Calculated properties

| compound | space group | case | experiment | theory | remark | result |
|---|---|---|---|---|---|---|
| Rh₂B | Pnma, orthorhombic | cell setting with b < a < c | - | r²SCAN | - | cell length a 5.285 Å; cell length b 3.817 Å; cell length c 6.824 Å |
| (Ga, P) co-doped anatase TiO₂ (1 Ga_Ti + 1 P_Ti in 16 f.u.) | - | energetically preferred among sampled configurations, mechanically free, P1 structure, axes a ≤ b of the anatase parent cell | - | LDA | not checked against measurements | a-axis length 3.694 Å; b-axis length 3.760 Å; unit-cell dimension c 9.576 Å; cell volume divided by the number of formula units 33.26 Å³; largest deviation of α, β or γ from 90° 0.2 deg |
| B2 YTl | - | - | a = 3.751 Å (diffraction) | r²SCAN | - | cell length a 3.782 Å |
| perovskite-type SrZrO₃ | - | (111) film at 0% biaxial strain, space group Pnma, pseudocubic axes a ≤ b ≤ c | - | PBEsol | not checked against measurements | a-axis length 4.079 Å; b-axis length 4.098 Å; unit-cell dimension c 4.098 Å; cell volume divided by the number of formula units 68.52 Å³; mean angle subtended at a shared anion by adjacent octahedral cations 155.1 deg; largest deviation of α, β or γ from 90° 0.3 deg |
| Al₀.₇₅Sc₀.₂₅N with 16.7% cation-site La doping in the layered-hexagonal (h-BN-type) phase, layers held planar | - | in-plane lattice fixed to that of wurtzite (0001) at -1% biaxial strain, one Al₂₈Sc₁₂La₈N₄₈ special quasirandom structure | - | PBEsol | not checked against measurements | cell length a 3.334 Å; cell length c 4.960 Å |
| sphalerite-structure GaN:(Li,Nb) with 8.33 at.% Li and 8.33 at.% Nb relative to all cations | - | stress-free, Ga₄₀Li₄Nb₄N₄₈ SQS supercell, one configuration | - | LDA | not checked against measurements | cell length a 4.487 Å |
| rutile TiO₂ with 1 Ti replaced by Zr in a supercell of 8 formula units | - | (110) film at -2% biaxial strain, space group Imm2, the ideal rutile cell's axes a ≤ b | - | r2SCAN+rVV10 | not checked against measurements; for one orientation of the dopants | a-axis length 4.606 Å; b-axis length 4.606 Å; unit-cell dimension c 2.932 Å; cell volume divided by the number of formula units 31.09 Å³; largest deviation of α, β or γ from 90° 1.1 deg |
| Al₀.₆₇Sc₀.₃₃N with 2.08% cation-site La doping in the layered-hexagonal (h-BN-type) phase, layers held planar | - | stress-free, Al₃₁Sc₁₆LaN₄₈ SQS supercell, one configuration | - | LDA | not checked against measurements | cell length a 3.431 Å; cell length c 4.257 Å |